{"formula": "orthorhombic Ti3Sn", "xc": "PBEsol", "DOS within ~0.2 eV of EF [states/eV per atom]": 0.953}
{"formula": "PuPt2Si2", "sg": "P4/nmm", "case": "+1.5% isotropic strain within the (001) plane", "xc": "PBEsol", "remark": "not the ground state", "DOS within ~0.2 eV of EF [states/eV per atom]": 2.232, "spin polarization around the Fermi energy [%]": 79.89, "largest single-site spin moment (m_max) [μB]": 4.948, "strain energy per atom [meV/atom]": 4.006, "average in-plane stress (σxx + σyy)/2 (tensile > 0) [GPa]": 2.458}
{"formula": "CoNi4Pd3", "sg": "Cmmm", "xc": "PBEsol", "DOS within ~0.2 eV of EF [states/eV per atom]": 1.325, "spin polarization around the Fermi energy [%]": -72.09, "largest single-site spin moment (m_max) [μB]": 1.925}
{"formula": "La2RhPt3Sn4", "sg": "P-4m2", "case": "at 6 GPa", "xc": "HSE06", "DOS within ~0.2 eV of EF [states/eV per atom]": 0.391}
{"formula": "CoNiCu3", "sg": "Imm2", "case": "at 20 GPa", "xc": "OFR2", "DOS within ~0.2 eV of EF [states/eV per atom]": 0.727, "spin polarization around the Fermi energy [%]": -51.06, "largest single-site spin moment (m_max) [μB]": 1.572}
{"formula": "Fe4Ni3", "sg": "I4/mmm", "case": "[001] axis strained uniaxially by -2.4%", "xc": "r2SCAN", "DOS within ~0.2 eV of EF [states/eV per atom]": 0.811, "spin polarization around the Fermi energy [%]": -67.94, "largest single-site spin moment (m_max) [μB]": 2.867, "strain energy per atom [meV/atom]": 3.666, "stress along the uniaxial loading direction (positive for tension) [GPa]": -3.929}
{"formula": "MnCo4Al5", "sg": "P4/mmm", "case": "[100] axis strained uniaxially by -0.75%", "xc": "PBEsol", "DOS within ~0.2 eV of EF [states/eV per atom]": 0.468, "spin polarization around the Fermi energy [%]": -14.29, "largest single-site spin moment (m_max) [μB]": 1.926, "strain energy per atom [meV/atom]": 0.552, "stress along the uniaxial loading direction (positive for tension) [GPa]": -1.841}
{"formula": "In3AlAs4", "sg": "P2/m", "case": "on the lattice of In3AlSb4", "xc": "PBEsol", "remark": "doubtful: a control may not isolate what it is meant to, or may not be quite as described", "DOS within ~0.2 eV of EF [states/eV per atom]": 0.500}
{"formula": "VFeCoRh", "sg": "Pmmm", "xc": "LDA", "DOS within ~0.2 eV of EF [states/eV per atom]": 0.927, "mean Fermi speed [10⁵ m/s]": 3.247, "spin polarization around the Fermi energy [%]": -21.76, "largest single-site spin moment (m_max) [μB]": 1.118}
{"formula": "Ca2Cu3Zn", "sg": "R-3m", "xc": "MS0", "DOS within ~0.2 eV of EF [states/eV per atom]": 0.476}
{"formula": "Mn3Ge", "sg": "P63/mmc", "case": "[1-100] axis strained uniaxially by +2.4%", "xc": "EV93", "DOS within ~0.2 eV of EF [states/eV per atom]": 0.856, "spin polarization around the Fermi energy [%]": 4.91, "largest single-site spin moment (m_max) [μB]": 1.688, "experiment": "Mn3Ge (P63/mmc): ordered moment 2.2 μB (for Mn, give or take 0.1, at 10 K, by polarised neutron diffraction, on a single crystal)"}
{"formula": "Ba2TiTaO6", "sg": "Fm-3m", "xc": "HSE06", "DOS within ~0.2 eV of EF [states/eV per atom]": 0.169}